Computed values

1. AlGaSc₃N₅ in R3m, rhombohedral, -3% uniaxial strain along [0001]: DFT (r2SCAN) V/N 12.8 Å³/atom
2. V5Ir in Cmmm: SevenNet-0 (machine-learned potential) V/N 13.6 Å³/atom
3. NiO₂F₂ in P-1, triclinic: rVV10 V/N 11.4 Å³/atom
4. ScRbTe₂ in R-3m, rhombohedral, -0.5% uniaxial strain along [1-100]: PET-OMat-S (machine-learned potential) V/N 34.7 Å³/atom
5. Ga₃Y₆Mg₂Si in I4mm, tetragonal: HSE12+SOC V/N 23.8 Å³/atom
6. GaAuNi₂ in P4/mmm, tetragonal, +2.4% biaxial strain in the (001) plane: PET-OMat-S (machine-learned potential) V/N 13.5 Å³/atom
7. CdMg₃At₈ in I-42m, tetragonal: PET-MAD-S 1.6+D3(BJ) (machine-learned potential) V/N 42.3 Å³/atom
8. α-magnesium dichloride in R-3m, rhombohedral: PET-MAD-S 1.6+D3(BJ) (machine-learned potential) V/N 22.1 Å³/atom [experimental value: volume = 21.88 Å³/atom (diffraction)]
9. HgPtW in P4/nmm, tetragonal: vdW-DF3-opt1 V/N 17.4 Å³/atom
10. InAgSe₂O₈ in C2/m, monoclinic: DFT (PBEsol) V/N 14.7 Å³/atom
11. KLa2TaS4O2 in P-1: MACE-MPA-0 (machine-learned potential) V/N 23.2 Å³/atom
12. HfThSi2O8 in I-4m2: DFT (PBEsol) V/N 12.0 Å³/atom
13. Pb3Se2Te in P21/m: DFT (PBEsol) V/N 30.0 Å³/atom
14. Cd3ZnS3Te in Pm: hybrid DFT (HSE06) V/N 26.3 Å³/atom
15. bismuth oxyselenide in I4/mmm, tetragonal, +1% uniaxial strain along [100]: PET-OMat-S (machine-learned potential) V/N 19.1 Å³/atom [experimental value: unstrained Bi2O2Se (I4/mmm): volume = 18.49 Å³/atom (diffraction)]
16. In₄PtAgCa₂ in Amm2, orthorhombic: PET-OMat-S (machine-learned potential) V/N 24.1 Å³/atom
17. Al₂GaInP₄ in I-4, tetragonal: PET-OMAD-S (machine-learned potential) V/N 21.5 Å³/atom
18. TiZrMg₂ in P4mm, tetragonal: r2SCAN+rVV10 V/N 21.1 Å³/atom
19. Cu₂SrO₂ in I4₁/amd, tetragonal, +1% uniaxial strain along [001]: DFT (r2SCAN) V/N 14.7 Å³/atom
20. In₂MnZr₆ in P-62m, hexagonal: hybrid DFT (HSE06) V/N 21.5 Å³/atom
21. La3AlC in Pm-3m: DFT (r2SCAN) V/N 28.4 Å³/atom
22. ZnCdTe₂ in P3m1, trigonal: r2SCAN+D4 V/N 31.5 Å³/atom
23. Pb₃Rh₅ in Cmmm, orthorhombic: r2SCAN+SOC V/N 17.1 Å³/atom
24. MoW₂B₂ in P4/mbm, tetragonal: hybrid DFT (HSE06) V/N 11.3 Å³/atom